CHGNet 0.3.0 (machine-learned potential) run on double perovskite MgPb₂TeO₆ (space group Fm3̄m), +1% biaxial strain in the (001) plane, other dimensions held (remark: without LO-TO splitting) finished: highest Γ-point phonon frequency = 687 cm⁻¹ [experiment: unstrained MgPb2TeO6 (Fm-3m): highest zone-centre phonon 761 cm⁻¹ (powder, Raman)]
r²SCAN+D3(BJ) run on Cd2Zn2S3Se (space group R3m), +3% uniaxial strain along [0001] finished: electron effective mass = 0.15 m0
DFT-PBE run on NbTi₃O₈ (space group C2/m), +2.4% uniaxial strain along [100] finished: largest local magnetic moment (spin contribution) = 0.091 μB, energy difference ΔE with respect to the unstrained lattice = 2.717 meV atom⁻¹, uniaxial normal stress (compression negative) = 3.431 GPa
DFT-PBE run on ZrSnS2Se2 (space group P3m1) (remark: doubtful: it includes the strain energy of another functional's geometry) finished: heat of formation = -0.9 eV atom⁻¹
PET-MAD-S 1.6 (machine-learned potential) run on GaB₅N₄P₂ (space group Amm2) (remark: doubtful: it includes the strain energy of another functional's geometry) finished: heat of formation = -0.3 eV atom⁻¹
rev-vdW-DF2 run on Ge₂SeTe, 2D sheet (remark: doubtful) finished: electron effective mass = 0.36 m0
DFT-PBE run on In2GaAlSe6 (space group R3) finished: mean atomic volume = 25 Å³ per atom
DFT-PBEsol run on Hf₃Zr₂N₅ (space group Immm), -1.5% uniaxial strain along [010] finished: unit-cell parameter a = 3.201 Å, unit-cell parameter b = 4.449 Å, unit cell dimension c = 16.04 Å, density = 11.45 g/cm3, nearest-neighbor distance averaged over all atoms = 2.225 Å, min. Hf–1NN distance = 2.224 Å
DFT-PBE run on CaCoNiP₂ (space group I4̄m2), +3.6% uniaxial strain along [001], other dimensions held finished: total magnetic moment per atom = 0.2 Bohr magnetons per atom
HSE06@PBE run on BaPtF6 (space group R-3) finished: calculated band gap E_g = 4.8 eV
PET-MAD-S 1.6 (machine-learned potential) run on SnSi₅Ge₆ (space group C2), +1% biaxial strain in the (010) plane (remark: without LO-TO splitting) finished: highest Γ-point phonon frequency = 396 cm⁻¹
revPBE run on MoTiS₃Te (space group P3m1) (remark: doubtful) finished: spin polarisation in the vicinity of the Fermi level = 35.21 %